formula; space group; system; functional; remark; result; experiment
KNaAsH; P3m1; -; PBEsol; -; "elastic stiffness c13 3.56 GPa; elastic stiffness c33 30.19 GPa; elastic stiffness c44 4.17 GPa; ν (Hill average) 0.284; longitudinal acoustic velocity (polycrystalline average) 3.502 km s⁻¹; aggregate shear-wave velocity V_S 1.923 km s⁻¹"; -
SiC; P-6m2; [11-20] axis strained uniaxially by -1%; GFN1-xTB (tight binding); -; V/N 15.9 Å^3/atom; unstrained SiC (R3m): volume = 10.35 Å³/atom (diffraction)
Fr2CdH4; I4/mmm; under +5.4% shear between [001] and [110]; PET-MAD-S 1.6+D3(BJ) (machine-learned potential); doubtful: it relaxed to a cell whose proportions differ from the given one's by over 8%; "strain energy E_s 4.236 meV per atom; shear component of the stress tensor 0.401 GPa"; -
AgBiO2; C2/m; -; vdW-DF3-opt1; -; calculated E_g^dir 2.270 eV; -
MgNb2Ni3; P4/mmm; +1.6% (001) biaxial strain; HSEsol; -; calculated band gap 0.00 eV; -
WRu2Zn; Fm-3m; P = 10 GPa; PBEsol+DMFT; -; "long-time d-shell moment in the paramagnet (maximum over sites) 0.000 Bohr magnetons; instantaneous d-shell moment (maximum over sites) 1.453 Bohr magnetons; mass enhancement factor 1.063"; -
MgRhCu2; P4/mmm; -; LDA; -; "density of states N(E) averaged over approximately E_F ± 0.2 eV 0.518 states/eV per atom; mean Fermi velocity ⟨v_F⟩ 4.673 10⁵ m/s"; -
Pb3GeSe4; P4/mmm; -; r2SCAN+SOC; -; formation energy per atom -0.42 eV atom⁻¹; -
PbCO2Cl; C2/m; -; HSE06; -; calculated band gap 4.29 eV; -
ZrScRu2Co4C2; I4/mmm; -; HISS; doubtful; mixing energy relative to ScRuCo2C and ZrRuCo2C in the P4/mmm structure -94.21 meV per atom; -
hexagonal diamond Si; P6_3/mmc; +0.75% (0001) biaxial strain; LDA; -; V/N 19.8 Å^3/atom; unstrained Si (Fd-3m): volume = 20.02 Å³/atom (300 K, diffraction)
Ga2Al2N3P; Pmm2; -; PET-OMAD-S (machine-learned potential); -; bulk modulus B_0 147 GPa; -
SrCd2O3; Immm; -; LDA; -; V/N 14.3 Å^3/atom; -
Ta2Ga; I4/mmm; -; rSCAN; doubtful: it includes the strain energy of another functional's geometry; formation energy per atom -0.16 eV atom⁻¹; -
Rh2PdZn3; P4/mmm; -; PBEsol; -; intrinsic resistivity at 300 K 5.3 μΩ-cm; -
SnSiGe2; P3m1; -; HSE06; -; calculated E_g^dir 0.224 eV; -
Cd4SSe2Te; P-4m2; -; r²SCAN; -; "unit cell dimension a 4.385 angstrom; c-axis length 12.24 angstrom; volumetric mass density 5.415 g/cm^3; average distance from each atom to its closest neighbor 2.647 angstrom"; -
LaTiTaO6; P-31c; -0.5% (0001) biaxial strain; HSE06; -; calculated E_g^dir 5.300 eV; -
Ga4PAsSb2; P-4m2; -; HSE06; -; formation energy per atom -0.31 eV atom⁻¹; -
Lu3BiO4Br4; I4mm; -; SevenNet-l3i5+D3(BJ) (machine-learned potential); -; bulk modulus B_0 39 GPa; -
Fe2GaC; C2/m; -; HSE06; not the ground state; net spin moment 0.81 μB/atom; -
Ge2Si; P-3m1; +0.75% (0001) biaxial strain; MS2; -; calculated E_g^dir 0.822 eV; -
thortveitite-type Sc2Ge2O7; -; -; r2SCAN+D3(BJ); -; formation energy per atom -2.80 eV atom⁻¹; -
AuAlSe2; P2/c; -; HSE06; -; "volumetric mass density 7.191 g/cm^3; average distance from each atom to its closest neighbor 2.461 angstrom; unit cell dimension a 7.259 angstrom; unit cell dimension b 3.789 angstrom; c-axis length 6.450 angstrom; conventional unit-cell parameter β 96.26 degrees"; -
Ga2Al2P3Sb; C2; -; PET-OMAD-S (machine-learned potential); -; Debye temperature Θ_D from the average sound velocity 383.8 K; -
In2SeBr2Cl2; Fmmm; -; r²SCAN; -; formation energy per atom -0.61 eV atom⁻¹; -
AgHfPO5; C2/c; -; DD-r2SCANH+SOC; -; calculated band gap 5.91 eV; -
TeSe2; Fdd2; -; PBEsol; -; V/N 26.8 Å^3/atom; -
HCoO2; P2_1; -; AK13; -; calculated band gap 0.86 eV; -
BaLaIr2Ge6; Amm2; keeping the BaSrIr2Ge6 lattice; optPBE-vdW; -; density of states N(E) averaged over approximately E_F ± 0.2 eV 0.369 states/eV per atom; -
Ti8Pd; I4/mmm; -; PBEsol; -; formation energy per atom -0.10 eV atom⁻¹; -
SrAl2S4; I422; -; LDA; -; calculated band gap 3.60 eV; -